Calculated properties

## Ti4CrBi2 (space group I4/mcm, tetragonal)
r²SCAN+rVV10 results
volume: 20 Å³ per atom

## BaZnAsF (space group P4/nmm)
DFT-r2SCAN results
volume: 22 Å³ per atom

## Ti4WIr3 (space group I4/mmm, tetragonal)
DFT-r2SCAN results
volume: 15 Å³ per atom

## gamma-Nb4N3 (space group I4/mmm, tetragonal)
r²SCAN+rVV10 results
volume: 12 Å³ per atom

## Mg2Al3CrS8 (space group R-3m, rhombohedral)
DFT-r2SCAN results
volume: 19 Å³ per atom

## Ni14GaSi (space group P4/mmm, tetragonal)
DFT-r2SCAN results
volume: 11 Å³ per atom

## SrHfGeO5 (space group C2/c)
PBE0 results
volume: 14 Å³ per atom

## Mo2C (space group P-31m, trigonal)
DFT-r2SCAN results
volume: 12 Å³ per atom

## Lu2MnS4 (space group Fd-3m, cubic)
DFT-r2SCAN results
volume: 23 Å³ per atom
experimental value: volume = 23.26 Å³/atom (diffraction)

## RbAg3Al2 (space group P6/mmm)
DFT-r2SCAN results
volume: 22 Å³ per atom

## Sc4CoAl (space group F-43m, cubic)
DFT-r2SCAN results
volume: 20 Å³ per atom

## LiB6 (space group Pm-3m)
DFT-r2SCAN results
volume: 10 Å³ per atom

## Li3ScAs2 (space group P-3m1)
DFT-r2SCAN results
volume: 16 Å³ per atom

## AgBiP2Se6 (space group R-3, rhombohedral)
r²SCAN+rVV10 results
volume: 26 Å³ per atom
experimental value: volume = 25.30 Å³/atom (293 K, diffraction)

## Nb3Te2 (space group I4/mmm, tetragonal)
vdW-DF-cx results
volume: 22 Å³ per atom

## La2Pt4Cu3 (space group Cmce, orthorhombic)
DFT-r2SCAN results
volume: 18 Å³ per atom

## Ga2BiP (space group I-42d)
DFT-r2SCAN results
volume: 25 Å³ per atom

## NiMn2V3(AsO4)6 (space group R3)
r²SCAN+U results
volume: 13 Å³ per atom

## HgZn2Se3 (space group Imm2, orthorhombic)
r²SCAN+rVV10 results
volume: 24 Å³ per atom

## Al2GeSe (space group I-42d, tetragonal)
DFT-r2SCAN results
volume: 24 Å³ per atom

## TaRh2 (space group Pnma), no spin
DFT-r2SCAN results
volume: 15 Å³ per atom

## Ge2Se3 (space group P-31m)
optB86b-vdW results
volume: 28 Å³ per atom

## BaZnCl4 (space group Pnna)
r²SCANh results
volume: 29 Å³ per atom
experimental value: BaZnCl4 (Pbcn): volume = 28.37 Å³/atom (diffraction)

## 1T-PtS2
rev-vdW-DF2 results
volume: 18 Å³ per atom
experimental value: volume = 18.26 Å³/atom (diffraction)

## RbNa2ScCl6 (space group C2)
r²SCAN+rVV10 results
volume: 30 Å³ per atom

## defect chalcopyrite ZnAl2Se4
r²SCAN+rVV10 results
volume: 24 Å³ per atom
experimental value: volume = 23.58 Å³/atom (diffraction)

## ordered Hf0.75Zr0.25C (space group Pm-3m, cubic)
DFT-r2SCAN results
volume: 13 Å³ per atom

## CdCN2 (space group R-3m, rhombohedral)
r²SCANh results
volume: 13 Å³ per atom
experimental value: volume = 13.10 Å³/atom (diffraction)

## CdP2 (space group Pna2_1, orthorhombic)
r²SCAN+rVV10 results
volume: 23 Å³ per atom
experimental value: volume = 23.07 Å³/atom (diffraction)

## SbCl5 (space group P63/mmc)
r²SCAN+D4 results
volume: 31 Å³ per atom
experimental value: volume = 31.50 Å³/atom (diffraction)

## Bi12OsO20 (space group I23, cubic)
DFT-r2SCAN results
volume: 16 Å³ per atom

## V8Rh (space group I4/mmm, tetragonal)
DFT-r2SCAN results
volume: 13 Å³ per atom